DFT results

BaHf2O5 [I4/mcm] | DD-r²SCANH with spin-orbit coupling | difference between the lowest direct and fundamental band gaps (E_dir − Eg) in DD-r2SCANH: 0.08 eV
Ti2O2(BO3) [C2/c] | PBE | energy of the lowest non-ferromagnetic order relative to the ferromagnetic state: 4 meV per magnetic atom
Rb2TaBr6Cl [Fd-3m] | r²SCAN | mean atomic volume: 36.8 Å3/atom
TlLuMg3S5 [P2/m] | r²SCAN+rVV10 | mean atomic volume: 20.2 Å3/atom
K3AuO [Cmcm] | r²SCAN | mean atomic volume: 28.2 Å3/atom; vs expt.: K3AuO (Pm-3m): volume = 28.78 Å³/atom (diffraction)
Ni2MnF6 [P4_2/mnm] | PBEsol | mean atomic volume: 11.5 Å3/atom
Na2Be5As4 [Cm] | PBE | density ρ: 3.54 g cm⁻³ | energy above the lowest-energy combination of other phases: 53 meV per atom | atomisation energy per atom: 3.19 eV atom⁻¹
ZrPdZn [Pnma] | r²SCAN | ΔHf: -0.57 eV atom⁻¹
KVOF3 [Cm] | r²SCAN+rVV10 | largest local moment: 0.72 Bohr magnetons | net magnetization: 0.00 T | energy of the lowest non-ferromagnetic order relative to the ferromagnetic state: -7 meV per magnetic atom
La4Zn2Sb5As3 [Pmm2] | r²SCAN+rVV10 | density ρ: 6.80 g cm⁻³ | atomisation energy per atom: 4.12 eV atom⁻¹ | DOS(EF): 0.232 per eV per atom
LiCuGe3Te4 [R3m] | r²SCAN+D4 | mean atomic volume: 25.1 Å3/atom
BeCO3 (beryllium carbonate) [I-4] | HSE06 | calculated lowest direct bandgap: 8.01 eV